First-principles data

Ge5Si [P3m1] / PBEsol / atomic volume 22 Å³ per atom
rock-salt lead telluride / PBE / atomic volume 35 Å³ per atom [experiment: volume = 33.61 Å³/atom (298 K, diffraction)]
ordered As2S1.5Te1.5 [C2/m], at 3 GPa / MACE-MPA-0+D3(BJ) (machine-learned potential) / atomic volume 23 Å³ per atom
titanium nitride / r2SCAN+rVV10 / atomic volume 9 Å³ per atom [experiment: volume = 9.49 Å³/atom (diffraction)]
Ti5SnN6 [C2/m], +1.5% biaxial strain in the (001) plane / PET-MAD-S 1.6 (machine-learned potential) / atomic volume 10 Å³ per atom
alpha-quartz SiO2 [P3221] / LDA / atomic volume 12 Å³ per atom [experiment: volume = 12.57 Å³/atom (diffraction)]
Ti13Co8Al9 [R3m] / PBE / atomic volume 14 Å³ per atom
Cu2PBr [P-6m2], at 2 GPa / PBE+D3(BJ) / atomic volume 19 Å³ per atom
ordered Mg0.5Zn0.5In2O4 [F-43m] / PBEsol / atomic volume 13 Å³ per atom
TiPtSi2 [P21/m] / WC / atomic volume 16 Å³ per atom
Si3As3N [P6_3/m] / r²SCAN / atomic volume 20 Å³ per atom
TaNbMo3 [R3m], +1.2% uniaxial strain along [1-100] / PET-OMat-S (machine-learned potential) / atomic volume 17 Å³ per atom
Mg3Y2Bi4 [P-43m] / r²SCAN / atomic volume 37 Å³ per atom
RbCdSb [P4/nmm] / rSCAN / atomic volume 35 Å³ per atom
WSTe [Cm], -1.6% uniaxial strain along [100] / PBE+D3(BJ) / atomic volume 21 Å³ per atom
HfTi2N3 [P-3m1] / PET-OMAD-S (machine-learned potential) / atomic volume 10 Å³ per atom
BZrN2Cl [I-4m2] / PET-MAD-S 1.6 (machine-learned potential) / atomic volume 14 Å³ per atom
CoCuSn2 [Pnnm] / PBE / atomic volume 18 Å³ per atom
W5MoN6 [P-6m2], at 10 GPa / PBE / atomic volume 10 Å³ per atom
CdZnS2 [Pm], +1.5% biaxial strain in the (001) plane / PBEsol / atomic volume 22 Å³ per atom
NbW3O8 [Cm] / MACE-MPA-0 (machine-learned potential) / atomic volume 15 Å³ per atom
ordered YScAl0.5In0.5N3 [P2/m], -1.5% biaxial strain in the (001) plane / PET-OMAD-S+D3(BJ) (machine-learned potential) / atomic volume 12 Å³ per atom
Fe3Ni3Se4 [Cm] / PET-OMat-S (machine-learned potential) / atomic volume 17 Å³ per atom
RuIr2NbO8 [Cmm2], +1.6% uniaxial strain along [001] / MACE-MPA-0 (machine-learned potential) / atomic volume 11 Å³ per atom